LuPb2SbO6 (C2/m), neutral Lu-on-Pb antisite, 30-atom cell; r2SCAN; calculated largest eigenvalue gap in the neighborhood of the Fermi level 2.502 eV; calculated highest occupied to lowest unoccupied eigenvalue gap 0.000 eV
RhPt3 (R-3m), (11-20) face, film 8.2 angstroms in thickness; HSE12s; work function φ 5.34 eV
Ba4Ag3Cu (Pmm2), neutral missing Ba atom (next to 3 Ag and 4 Cu), 32 atoms per supercell; vdW-DF2; D(E) averaged from about 0.4 eV below to about 0.4 eV above EF 0.753 states/eV per atom
RbNa2NiO2 (I4/mmm), (100) face, film 6.9 angstroms in thickness; HISS; total magnetic moment per atom 0.17 μB per atom
Y4BiTe3 (Cmmm), neutral Te-on-Bi antisite, 32-atom cell, from the pure elements; HSE06 (remark: doubtful: it includes the strain energy of another functional's geometry); formation energy E_f -0.57 eV
Ba2VN3 (Cmcm); r2SCAN; unit-cell edge length a 12.03 Å; unit cell dimension b 6.501 Å; c lattice constant 5.849 Å
MnNi3Zn2 (P4/mmm), In substituting for Zn, 1 in 8; PBEsol; substitution energy 0.44 eV
WPd2Ag (P4/mmm), (110) face, film 3.9 angstroms in thickness; HSE12s (remark: doubtful: it includes the strain energy of another functional's geometry); specific surface energy 1.75 J m⁻²
Nb3CoRu2Si3 (Amm2); optB88-vdW; D(E) averaged from about 0.4 eV below to about 0.4 eV above EF 0.768 states/eV per atom
Sr2Fe3O3S2 (Pbam); r2SCAN+rVV10; D(E) averaged from about 0.4 eV below to about 0.4 eV above EF 0.257 states/eV per atom; degree of spin polarisation around EF -87.04 %; maximum site-projected spin moment 3.497 μ_B; vs experimental value: ordered moment = 3.6 μB (for Fe, 2 K, neutron powder diffraction)
Ba2TiO4 (P21/c); r2SCAN+rVV10 (remark: doubtful: it includes the strain energy of another functional's geometry); E_f -3.35 eV/atom; vs experimental value: formation enthalpy = -2243 kJ/mol
Y3Cu2In3 (P-62m); OFR2; D(E) averaged from about 0.2 eV below to about 0.2 eV above EF 0.582 states/eV per atom